Simulation summary

Calculations on Co5Fe3 (Cmmm) with DFT-LDA yield an E_f of 0.1 eV/atom. With r²SCAN+rVV10, we obtain for V5InC2 (No. 71) (remark: doubtful: it includes the strain energy of another functional's geometry) an E_f of -0.4 eV/atom. Calculations on ZrSnSe2Te2 (No. 164) with HSE06+D3(BJ) (remark: doubtful: it includes the strain energy of another functional's geometry) yield an E_f of -0.8 eV/atom. Calculations on RbNaZnS2 (No. 15) with AM05 yield an E_f of -1.1 eV/atom. Calculations on KBaAs (No. 189) with DFT (PBEsol) yield an E_f of -0.7 eV/atom. Calculations on Ti4Pd3Au (No. 6) with DFT (PBEsol) yield an E_f of -0.5 eV/atom. Calculations on FeNiAl2 (P4/mmm) with DFT (r2SCAN) yield an E_f of -0.4 eV/atom. Experimentally, AlFe0.5Ni0.5 (alloy, Pm-3m) has a formation enthalpy of -89 kJ/mol (high-temperature direct synthesis calorimetry). With OFR2, we obtain for wurtzite HgSe an E_f of -0.2 eV/atom. As measured, HgSe (α, F-43m) has a formation enthalpy of -60 kJ/mol, or -0.311 eV/atom (298.15 K, third-law evaluation, gas flow vapour pressure). With DFT (PBEsol), we obtain for Ga7AlN2Sb6 (R3m) an E_f of 0.1 eV/atom. With PET-MAD-S 1.6 (machine-learned potential), we obtain for LaBiS (No. 129) an E_f of -1.7 eV/atom. Calculations on Ba4SrPbN2Bi2 (No. 65) with DFT (PBEsol) yield an E_f of -0.7 eV/atom. With OFR2, we obtain for CoPt3Ti3Al (No. 21) (remark: doubtful: it includes the strain energy of another functional's geometry) an E_f of -0.8 eV/atom. With PET-OMAD-S (machine-learned potential), we obtain for ordered Tl2Cd0.5Hg0.5S2 (No. 10) an E_f of -0.3 eV/atom. Calculations on LiAgSr2Te2F2 (No. 115) with DFT (r2SCAN) yield an E_f of -2.4 eV/atom. With r²SCAN-L, we obtain for Hg5ZnSTe5 (No. 156) (remark: doubtful: it includes the strain energy of another functional's geometry) an E_f of -0.2 eV/atom. Calculations on Fe2In (P-3m1) with DFT (PBEsol) yield an E_f of 0.2 eV/atom. With DFT-LDA, we obtain for Cr4AuGeC2 (P-6m2) an E_f of -0.1 eV/atom. With DFT (PBEsol), we obtain for BaBiN3 (No. 221) an E_f of 0.8 eV/atom. With hybrid DFT (HSE06), we obtain for TaMnSe5 (No. 11) (remark: not the ground state; doubtful: it includes the strain energy of another functional's geometry) an E_f of -0.7 eV/atom. Calculations on Ba2MnAl2O6 (No. 166) with OFR2 (remark: doubtful: it includes the strain energy of another functional's geometry) yield an E_f of -2.5 eV/atom. With PET-OMat-S (machine-learned potential), we obtain for V3Zn (No. 221) an E_f of 0.1 eV/atom. With DFT (PBEsol), we obtain for ordered Mg0.5Zn0.5TeO4 (No. 3) an E_f of -1.5 eV/atom. Calculations on C5H4N2Se2 (No. 11) with HSE06+D3(BJ) yield an E_f of 0.1 eV/atom. With revTPSS, we obtain for Mo2CuCo5 (Amm2) (remark: doubtful: it includes the strain energy of another functional's geometry) an E_f of 0.0 eV/atom.